Calculated properties

PBE+D3(BJ) run on WS₂, 2D form, bilayer, 180° twist, S on top of S finished: electron affinity = 3.81 eV
DFT-LDA run on Cd₂Zn₂TeSe₂S (R3m), superlattice, 1/1 stacking (remark: doubtful: the gap is so narrow that the bands may be inverted) finished: hole mass (harmonic mean over directions) = 0.147 m_e
DFT (PBE) run on TaNbC (P3m1) finished: volume = 14.1 Å³/atom
AM05 run on YScIn (P3m1), superlattice, 2/2 stacking finished: computed band gap = 0.00 eV
DFT (PBEsol) run on Mg2ZnCdTe4 (P-4m2), 1 + 1 superlattice finished: electron effective mass = 0.12 m_e
r2SCAN meta-GGA run on W₂VCrN₄ (P2/m), superlattice, 1/1 stacking finished: density of states within about 0.4 eV of the Fermi level = 0.517 states/eV per atom
DFT (PBEsol) run on CdSc₂Se₄, 2D form, parallel bilayer, Se-on-Sc stacking finished: ionization potential = 5.56 eV
r2SCAN meta-GGA run on NaLiBi2Te4 (Pmma), 2 + 2 superlattice (remark: doubtful: differences from other cells or methods may come from unequal k-meshes, smearings or other settings) finished: electron effective mass = 0.07 m_e
PET-OMat-S (machine-learned potential) run on In₂AlAs₂Sb (Imm2) finished: volume = 29.7 Å³/atom
HSE06 hybrid DFT run on BiSbSTe2, sheet, two layers, turned 180°, Te over Te finished: computed smallest direct gap = 1.190 eV
MACE-MPA-0 (machine-learned potential) run on NiAuMgZn (P4/mmm), superlattice, 2/2 stacking finished: volume = 15.2 Å³/atom
MACE-MPA-0 (machine-learned potential) run on TaS₂, 2D form (remark: doubtful: it includes the strain energy of another functional's geometry) finished: formation energy = -1.05 eV/atom
LAK run on MoVS₂Te₂ (P3m1) finished: density of states within about 0.4 eV of the Fermi level = 0.214 states/eV per atom, spin polarisation near the Fermi level = -30.11 %, largest spin moment on one atom = 0.981 μB
DFT (PBEsol) run on Ni (Fm3̄m) finished: volume = 10.4 Å³/atom [experiment: volume = 10.94 Å³/atom (293 K, diffraction)]
DFT (PBE) run on Ga₂AlInSb₄ (Pmm2), superlattice, 2/2 stacking finished: density = 5.026 g/cm³, mean distance to the nearest neighbour = 2.721 Å, lattice constant a = 4.471 Å, lattice constant b = 18.07 Å, lattice constant c = 6.282 Å, mean distance from Al to its 4 nearest neighbours = 2.710 Å
DFT (PBEsol) run on AlGaPAs (P3m1), superlattice, 3/3 stacking finished: formation energy = -0.42 eV/atom